Computed values

With optB88-vdW, we obtain for NbZrGe$_{2}$As$_{2}$ in P4mm, no. 99 (remark: without LO-TO splitting) a highest zone-center phonon frequency of 242 cm⁻¹.
Calculations on Cd2Zn2STe3 in P3m1 with LDA+U yield a volume of 27.9 Å³ per atom.
Calculations on RbScSbH in P3m1, no. 156 with HSEsol yield a theoretical band gap of 2.42 eV.
Calculations on Zr3C in Immm with HSEsol yield a volume of 18.8 Å³ per atom.
Calculations on Cs$_{2}$CaCd$_{2}$Te$_{4}$ in C2/m, no. 12 with WC yield a mean electron effective mass of 0.38 electron masses.
With PBEsol, we obtain for rock-salt InP (uniaxially strained by -1.5% along [111]) a density of states within about 0.2 eV of the Fermi level of 0.524 states/eV per atom, a mean Fermi velocity of 7.473 10⁵ m/s, an energy relative to the unstrained cell of 1.378 meV/atom and a uniaxial stress, positive in tension of -1.386 GPa.
Calculations on BaPdO$_{3}$ in Pm$\bar{3}$m, no. 221 with vdW-DF-C09 yield a density of states within about 0.2 eV of the Fermi level of 1.137 states/eV per atom and an energy relative to the P63mc structure of 125.7 meV/atom.
With GFN1-xTB (tight binding), we obtain for ScGa6AlN8 in P-42m a lowest optical phonon at the zone centre (negative if imaginary) of 87.39 cm⁻¹.
Calculations on Sc$_{4}$ZrC$_{4}$ in I4/m, no. 87 with OFR2 (remark: doubtful: it includes the strain energy of another functional's geometry) yield a formation energy of -0.60 eV per atom.
With PET-OMAD-S (machine-learned potential), we obtain for ordered Ta$_{0.5}$Nb$_{0.5}$Pd$_{2}$ in Pmmm, no. 47 a volume of 15.3 Å³ per atom.
In the lab, BN (hexagonal (layered), P63/mmc) shows a smallest direct gap of 6.42 eV (film, 300 K, photocurrent excitation spectroscopy). Calculations on w-BN in P6$_{3}$mc, no. 186 (uniaxially strained by -2.4% along [11$\bar{2}$0]) with DD-r2SCANH yield a theoretical smallest direct gap of 10.66 eV.
With PBEsol, we obtain for AgCu2SbSe4 in I-42m a volume of 23.5 Å³ per atom.
With r²SCAN, we obtain for RbKS$_{5}$ in Cm, no. 8 (at 3 GPa) a lattice constant a of 8.319 Å, a lattice constant b of 8.457 Å, a lattice constant c of 6.297 Å, a density of 2.656 g/cm³, a mean distance to the nearest neighbour of 2.352 Å and a shortest distance from Rb to its first shell of neighbours of 3.190 Å.
With SCAN, we obtain for Rb$_{2}$SeBr$_{4}$I$_{2}$ in C2/m, no. 12 (remark: doubtful) a hole mass (harmonic mean over directions) of 1.129 m_e.
With SOGGA, we obtain for BaRh$_{3}$Sn$_{2}$ in P6/mmm, no. 191 a formation energy of -0.56 eV per atom.
With N12, we obtain for Bi$_{2}$ScAlO$_{6}$ in R3, no. 146 (+1.5% (0001) biaxial strain, out-of-plane dimension fixed) a mean electronic relative permittivity of 5.650, a long-wavelength refractive index (mean over directions) of 2.377 and a birefringence (extraordinary less ordinary index) of -0.078.